Simulation summary

PtCo₂ (space group P3̄m1)
functional: r²SCAN
largest atomic moment: 2.04 μB
magnetisation: 1.25 T
size of the spin polarisation at Fermi level: 59 %
lead of parallel spins over the best other order: 46 meV per magnetic atom

ThLaC (space group P3m1)
functional: r²SCAN+rVV10
magnetic moment: 0.00 μB per atom

SmLaSiO₅ (space group C2/c)
functional: r²SCAN
formation energy: -3.59 eV per atom

Fe₃₂AsS₃₁ (space group P4mm)
functional: a Pourbaix diagram (r²SCAN, with tabulated energies of ions and oxides)
largest share of its atoms other than O and H that dissolve or leave as gas at pH 0 from −0.2 to 0.2 V: 100 %
volume of the solids with oxygen that it turns into where it is least stable at pH 0 from −0.2 to 0.2 V, over its own: 0.00
largest driving force to decompose in water at pH 0 from −0.2 to 0.2 V: 0.43 eV per atom

pyrochlore Mn₂Y₂O₇
functional: r²SCAN
magnetic moment: 0.55 μB per atom
lab value: saturation moment per atom 0.4818 μB (powder, 5 K, magnetization versus field)

Cu₄Si₃O₁₀ (space group I4₁/amd)
functional: r²SCAN+U
volume: 11.8 Å³ per atom

K4TlAgS4 (space group I222)
functional: r²SCAN
magnetic moment: 0.00 μB per atom

manganese telluride (MnTe) (space group P4/nmm)
functional: r²SCAN+rVV10
largest atomic moment: 4.19 μB
magnetisation: 0.00 T
lead of parallel spins over the best other order: -340.2 meV per magnetic atom
lab value: MnTe (NiAs type, P63/mmc): ordered moment 5 μB (for Mn)

CoYC₂ (space group Amm2)
functional: r²SCAN
density: 5.98 g/cm³
energy above competing phases: -58 meV/atom
cohesive energy: 6.39 eV/atom
states at Fermi level: 0.35 per eV per atom

BaCrAs (space group P4/nmm)
functional: r²SCAN+rVV10
volume: 25.5 Å³ per atom

(111̄) AlGa₄Cu₃V₁₂N₄ surface (space group P1)
functional: r²SCAN
surface energy: 2.59 J/m²

iron orthosilicate (Fe₂SiO₄) (space group C2/m)
functional: r²SCAN
density: 5.10 g/cm³
cohesive energy: 5.30 eV/atom
lab value: Fe2SiO4 (fayalite (olivine), Pnma): density 4.39 g/cm³

hexagonal rhodium monoboride
functional: r²SCAN
bulk modulus: 295 GPa

hexagonal zinc telluride (space group P6₃mc)
functional: r²SCAN+rVV10
magnetic moment: 0.00 μB per atom

Mg₃B₂N₄ (space group P4₂/n)
functional: r²SCAN
formation energy: -1.02 eV per atom

(102̄) Co₂TaZr surface (space group P2₁/m), no spin
functional: GGA-PBEsol
work function: 4.16 eV